Simulation summary

[PBEsol+D3(BJ)] Cs5AgI4 in I4/mmm: formation energy from the elements = -1.41 eV per atom
[PBEsol] Fr2SeS2 in Cmc21: directional harmonic mean hole mass ⟨1/mh*⟩⁻¹ = 2.538 m_e, Voigt–Reuss–Hill shear modulus = 7.50 GPa, Young's modulus (Voigt–Reuss–Hill average) = 18.93 GPa, maximum phonon frequency at Γ (simulation cell) = 367.8 cm^-1, energy of mixing ΔE_mix (reference states: Fr2Se3 and Fr2S3, both in space group Cmc21) = -0.188 meV per atom, Poisson's ratio νH in the Hill approximation = 0.262
[PBEsol] monoclinic Lu2ScCo3C6 in No. 5: B0 = 193 GPa
[MS1] NiAs-type AlAs (remark: doubtful): N(E) within ~0.4 eV of EF = 0.245 states/eV per atom
[r2SCAN] rhombohedral AgNaSn2Br6 in No. 146: directional harmonic mean hole mass ⟨1/mh*⟩⁻¹ = 1.121 m_e
[PET-OMAD-S+D3(BJ) (machine-learned potential)] TiSi2C3 in P3m1, -0.5% biaxial strain in the (10-10) plane: lattice thermal conductivity at 300 K, averaged over x, y and z = 118.7 W/m·K, phonon thermal conductivity κph in the plane normal to c at 300 K = 150.9 W/m·K, c-axis phonon thermal conductivity κph at T = 300 K = 54.21 W/m·K, average κL at 300 K (isotopically pure) = 133.7 W/m·K
[evGW@r2SCAN] Sb4Se4BrCl3 in P3m1, -3.6% uniaxial strain along [1-100]: calculated bandgap energy = 1.70 eV
[HSE06] delafossite CuGaO2: calculated bandgap energy = 2.42 eV [expt.: band gap 2.55 eV (powder, optical absorption)]
[LDA] LaTaNbIr2 in I-4m2: N(E) within ~0.2 eV of EF = 0.654 states/eV per atom
[MACE-MPA-0 (machine-learned potential)] orthorhombic ordered Mg0.5Hg0.5S0.25Te0.75 in No. 25: cell volume per atom = 33.2 Å³ per atom
[rVV10] trigonal Ge3S2Se4 in No. 164 (remark: without LO-TO splitting): maximum zone-center phonon frequency (no LO-TO splitting) = 329 cm^-1
[PBEsol0+SOC] fergusonite LuNbO4 in C2/c, -1% biaxial strain in the (001) plane (remark: without LO-TO splitting): maximum zone-center phonon frequency (no LO-TO splitting) = 851 cm^-1